Li2CdSnTe4 [I-42m]
functional: r²SCAN
remark: doubtful: two programs disagree under PBEsol
lattice constant c: 12.93 Å

NiRe2O8 [P-3m1]
functional: r²SCAN+rVV10
remark: doubtful
lattice constant c: 5.980 Å
measured: a = 5.669, c = 6.144 Å (trigonal)

CeCuGe [P63/mmc]
functional: GGA-PBEsol
remark: doubtful
lattice constant c: 7.712 Å
measured: a = 4.286, c = 7.928 Å (15 K, neutron powder diffraction)

hexagonal FeGe, -3% biaxial strain in the (10-10) plane
functional: r²SCAN
lattice constant c: 3.987 Å
density: 7.560 g/cm³
mean distance to the nearest neighbour: 2.429 Å
shortest distance from Ge to its first shell of neighbours: 2.418 Å
longest distance from Ge to its first shell of neighbours: 2.506 Å
strain normal to the (10-10) plane: 1.676 %
measured: FeGe (B35 (CoSn-type) kagome, above CDW transition, P6/mmm): a = 4.983, c = 4.049 Å (single crystal, 150 K, synchrotron single-crystal XRD)

LiAuH2 [R-3m], -3% uniaxial strain along [11-20]
functional: HSE
lattice constant c: 14.41 Å
density: 8.037 g/cm³
mean distance to the nearest neighbour: 1.731 Å
shortest distance from H to its first shell of neighbours: 1.648 Å
longest distance from H to its first shell of neighbours: 1.648 Å
mean transverse strain: 0.685 %

Zn4SeS2Te [I-4], +1% biaxial strain in the (100) plane
functional: r²SCAN
lattice constant c: 11.36 Å
density: 4.894 g/cm³
mean distance to the nearest neighbour: 2.403 Å
shortest distance from S to its first shell of neighbours: 2.354 Å
longest distance from S to its first shell of neighbours: 2.371 Å
strain normal to the (100) plane: -1.166 %

K2ZnGeCl6 [R3], +3% biaxial strain in the (10-10) plane
functional: HSE
lattice constant c: 22.98 Å
density: 2.027 g/cm³
mean distance to the nearest neighbour: 2.461 Å
shortest distance from Zn to its first shell of neighbours: 2.192 Å
longest distance from Zn to its first shell of neighbours: 2.195 Å
strain normal to the (10-10) plane: -2.921 %

trigonal Se, -0.75% biaxial strain in the (10-10) plane
functional: HSE06+D3
lattice constant c: 4.863 Å
density: 4.447 g/cm³
mean distance to the nearest neighbour: 2.346 Å
shortest distance from Se to its first shell of neighbours: 2.346 Å
longest distance from Se to its first shell of neighbours: 2.347 Å
measured: unstrained Se (metallic, P3121): density 4.79 g/cm³ (298 K); unstrained Se (trigonal A8, P3121): a = 4.364, c = 4.959 Å (298 K)

TlTaF6 [R-3m]
functional: r²SCAN
remark: doubtful: two programs disagree under PBEsol
lattice constant c: 7.803 Å

TaPt8 [I4/mmm], +0.8% uniaxial strain along [100]
functional: r²SCAN
lattice constant c: 3.912 Å
density: 20.80 g/cm³
mean distance to the nearest neighbour: 2.748 Å
shortest distance from Pt to its first shell of neighbours: 2.723 Å
longest distance from Pt to its first shell of neighbours: 2.890 Å
mean transverse strain: -0.284 %

Rb2MgGeTe4 [I-42m], -1.6% biaxial strain in the (100) plane
functional: r²SCAN
lattice constant c: 7.122 Å
density: 4.601 g/cm³
mean distance to the nearest neighbour: 2.876 Å
shortest distance from Mg to its first shell of neighbours: 2.820 Å
longest distance from Mg to its first shell of neighbours: 2.820 Å
strain normal to the (100) plane: 1.026 %

ZnAlPS [R3m], -1% biaxial strain in the (10-10) plane
functional: r²SCAN
lattice constant c: 18.56 Å
density: 3.269 g/cm³
mean distance to the nearest neighbour: 2.304 Å
shortest distance from S to its first shell of neighbours: 2.292 Å
longest distance from S to its first shell of neighbours: 2.375 Å
strain normal to the (10-10) plane: 0.726 %